DFT results

LiZr3TaN6 [C2] by r2SCAN => formation energy from the elements -1.60 eV per atom
nickel sulfide NiS [F-43m] by r2SCAN => formation energy from the elements -0.41 eV per atom; vs measured: NiS (millerite, R3m): formation enthalpy -82 kJ/mol, or -0.425 eV/atom (298.15 K)
strontium calcium oxide SrCaO<sub>2</sub> [R-3m] by r2SCAN => formation energy from the elements -3.08 eV per atom
Al<sub>2</sub>Th<sub>2</sub>O<sub>5</sub>S<sub>2</sub> [I4/mmm] by r2SCAN => formation energy from the elements -3.13 eV per atom
YWN3 [C2/c] by r2SCAN => formation energy from the elements -1.21 eV per atom
MgBe2Sc2Ti2O10 [P21/c] by r2SCAN => formation energy from the elements -3.37 eV per atom
copper aluminum oxide CuAlO<sub>2</sub> [I-4m2] by r2SCAN+U => formation energy from the elements -2.23 eV per atom
yttrium iridium germanide Y<sub>2</sub>Ir<sub>3</sub>Ge<sub>5</sub> [P4mm] by r2SCAN => formation energy from the elements -0.66 eV per atom
K<sub>10</sub>Ge(PO<sub>4</sub>)<sub>4</sub> [P1] by r2SCAN => formation energy from the elements -2.34 eV per atom
calcium titanium niobium oxide Ca<sub>2</sub>TiNbO<sub>6</sub> [P2<sub>1</sub>/c] by r2SCAN => formation energy from the elements -3.27 eV per atom
intermetallic YMg<sub>5</sub>Pd [Cmcm] by r2SCAN => formation energy from the elements -0.32 eV per atom
thallium molybdenum fluoride Tl<sub>3</sub>MoF<sub>6</sub> [C2/m] by r2SCAN+U => formation energy from the elements -2.31 eV per atom
KFe<sub>2</sub>SbO<sub>6</sub> [R-3] by r2SCAN+U => formation energy from the elements -1.73 eV per atom
bismuth magnesium cobalt oxide Bi<sub>2</sub>MgCo<sub>2</sub>O<sub>8</sub> [C2/m] by r2SCAN+U => formation energy from the elements -1.35 eV per atom
Zr<sub>4</sub>C<sub>2</sub>SF<sub>2</sub> [R3m] by r2SCAN => formation energy from the elements -2.06 eV per atom
NaCoPtO4 [P4122] by r2SCAN => formation energy from the elements -1.21 eV per atom
ScTaCN [R3m] by r2SCAN => formation energy from the elements -1.32 eV per atom
As<sub>2</sub>S<sub>3</sub> [P-3m1] by r2SCAN+rVV10 => formation energy from the elements -0.07 eV per atom; vs measured: As2S3 (α, orpiment, P21/c): formation enthalpy -85.8 kJ/mol (298.15 K)
cadmium zinc beryllium telluride Cd<sub>2</sub>ZnBe<sub>7</sub>Te<sub>10</sub> [P-4m2] by r2SCAN+rVV10 => formation energy from the elements -0.44 eV per atom
scandium gallium rhodium oxide ScGa<sub>2</sub>RhO<sub>6</sub> [P-3m1] by r2SCAN => formation energy from the elements -2.21 eV per atom
Mg3WON3 [Pm-3m] by r2SCAN => formation energy from the elements -1.39 eV per atom
calcium tantalum nitride CaTaN<sub>2</sub> [Fd-3m] by r2SCAN => formation energy from the elements -1.42 eV per atom; vs measured: CaTaN2 (R-3m): formation enthalpy -643.7 kJ/mol (powder, high-temperature oxide melt drop solution calorimetry)
beta-KSiH<sub>3</sub> by r2SCAN => formation energy from the elements -0.19 eV per atom
IrPS [Pca2<sub>1</sub>] by r2SCAN => formation energy from the elements -0.89 eV per atom